| Formula | Space group | Case | Method | Result | lab value |
|---|---|---|---|---|---|
| TaIrSi | Pnma | Pb dopant on a Ta site (Pb_Ta), 1 out of 8 | r2SCAN | lattice constant a 6.469 Å; lattice constant b 3.846 Å; lattice constant c 7.271 Å; mean distance from the doped site to its 15 nearest neighbours 3.036 Å; change in volume per atom 2.757 % | - |
| IrCu7 | Fm-3m | Ag dopant on a Cu site (Ag_Cu) (next to 10 Cu and 2 Ir), 1 out of 28 | r2SCAN | lattice constant a 7.286 Å; mean distance from the doped site to its 12 nearest neighbours 2.633 Å; change in volume per atom 1.547 % | - |
| Cu2CdSiSe4 | Pmn21 | Ru substituting for Cd, 1 in 4 | r2SCAN | lattice constant a 8.113 Å; lattice constant b 6.698 Å; lattice constant c 6.466 Å; mean distance from the doped site to its 4 nearest neighbours 2.442 Å; change in volume per atom -2.016 % | - |
| CoCu2Al | - | (11-20)-oriented film, thickness: approx. 8 Å | PBEsol | lattice constant a 4.510 Å; lattice constant b 8.174 Å; mean distance to the nearest neighbour 2.396 Å; height between the outermost atoms 6.952 Å | - |
| cubic pyrochlore Ca2Ta2O7 | - | Sr dopant on a Ca site (Sr_Ca), 1 out of 8 | r2SCAN | lattice constant a 10.46 Å; mean distance from the doped site to its 2 nearest neighbours 2.395 Å; change in volume per atom 0.776 % | - |
| RbCu2Br3 | Cmcm | - | r2SCAN | lattice constant a 10.18 Å; lattice constant b 12.92 Å; lattice constant c 5.197 Å | - |
| ZrMo3C2N2 | C2/m | - | r2SCAN | lattice constant a 12.48 Å; lattice constant b 2.987 Å; lattice constant c 5.123 Å; density 8.222 g/cm³; mean distance to the nearest neighbour 2.190 Å; β of the conventional cell 114.2 ° | - |
| Mo3SnS6Se2 | P3m1 | N dopant on a S site (N_S) (site 2 of 6), 1 out of 18 | r²SCAN+rVV10 | lattice constant a 3.301 Å; lattice constant c 24.77 Å; mean distance from the doped site to its 3 nearest neighbours 2.025 Å; change in volume per atom -1.377 % | - |
| Ti3Ni | Imm2 | Pt dopant on a Ni site (Pt_Ni), 1 out of 9 | r2SCAN | lattice constant a 2.878 Å; lattice constant b 8.903 Å; lattice constant c 4.848 Å; mean distance from the doped site to its 6 nearest neighbours 2.579 Å; change in volume per atom 1.011 % | - |
| ZrTe5 | Cmcm | - | r²SCAN+rVV10 | lattice constant a 4.022 Å; lattice constant b 14.78 Å; lattice constant c 13.67 Å | a = 3.98, b = 14.5, c = 13.72 Å (orthorhombic Cmcm, earlier experimental structure determination, on the paper's own axes) |
| Mg3Ir2RhIn3 | P-62m | - | r2SCAN | lattice constant a 7.657 Å; lattice constant c 3.142 Å; density 9.417 g/cm³; mean distance to the nearest neighbour 2.762 Å; shortest distance between two atoms 2.705 Å | - |
| ZrFeP | Pnma | - | r2SCAN | lattice constant a 6.306 Å; lattice constant b 3.750 Å; lattice constant c 7.007 Å; density 7.137 g/cm³; mean distance to the nearest neighbour 2.410 Å; mean distance from Zr to its 16 nearest neighbours 2.932 Å | - |
| In2Ga5As6Sb | Imm2 | - | r2SCAN | lattice constant a 4.134 Å; lattice constant b 4.144 Å; lattice constant c 41.13 Å | - |
| AgBC4N4 | P-43m | Al substituting for Ag, 1 in 4 | r2SCAN | lattice constant a 5.620 Å; mean distance from the doped site to its 4 nearest neighbours 1.830 Å; change in volume per atom -6.318 % | - |
| V4SiSe8 | F-43m | - | PBEsol | lattice constant a 9.965 Å; density 5.797 g/cm³; mean distance to the nearest neighbour 2.371 Å; shortest distance between two atoms 2.341 Å | - |
| LaPd6Si4 | P-6m2 | Ga substituting for Si (9-fold site), 1 in 12 | r2SCAN | lattice constant a 7.097 Å; lattice constant c 3.994 Å; mean distance from the doped site to its 9 nearest neighbours 2.593 Å; change in volume per atom 0.505 % | - |
| LiAgC2 | P-6m2 | - | r2SCAN | lattice constant a 3.773 Å; lattice constant c 5.316 Å; density 3.517 g/cm³; mean distance to the nearest neighbour 1.695 Å; shortest distance between two atoms 1.239 Å | - |
| Cs2Hg3Se4 | C2/m | Au substituting for Hg (next to 4 Se), 1 in 12 | PBEsol | lattice constant a 13.82 Å; lattice constant b 14.34 Å; lattice constant c 6.562 Å; mean distance from the doped site to its 4 nearest neighbours 2.696 Å; change in volume per atom 0.107 % | - |
| L12 CoPt3 | - | Mn dopant on a Co site (Mn_Co), 1 out of 8 | r2SCAN | lattice constant a 3.876 Å; mean distance from the doped site to its 12 nearest neighbours 2.754 Å; change in volume per atom 0.457 % | - |
| HfCuGaAl | Pmmm | In dopant on a Ga site (In_Ga), 1 out of 8 | r2SCAN | lattice constant a 3.978 Å; lattice constant b 3.960 Å; lattice constant c 4.042 Å; mean distance from the doped site to its 12 nearest neighbours 2.870 Å; change in volume per atom 1.438 % | - |
| ordered In0.25Ga0.75As0.5Sb0.5 | C2 | Cd dopant on a Ga site (Cd_Ga) (site 2 of 2), 1 out of 12 | r2SCAN | lattice constant a 13.44 Å; lattice constant b 6.023 Å; lattice constant c 6.026 Å; mean distance from the doped site to its 4 nearest neighbours 2.693 Å; change in volume per atom 1.059 % | - |
| Hf2Ti3Rh | R-3m | - | r2SCAN | lattice constant a 5.546 Å; lattice constant c 12.13 Å | - |
| Ta8Ni | I4/mmm | - | r2SCAN | lattice constant a 9.581 Å; lattice constant c 3.377 Å; density 16.14 g/cm³; mean distance to the nearest neighbour 2.791 Å; shortest distance between two atoms 2.782 Å | - |
| Ga3Al3As2Sb4 | Pm | - | r2SCAN | lattice constant a 7.346 Å; lattice constant b 4.242 Å; lattice constant c 10.37 Å | - |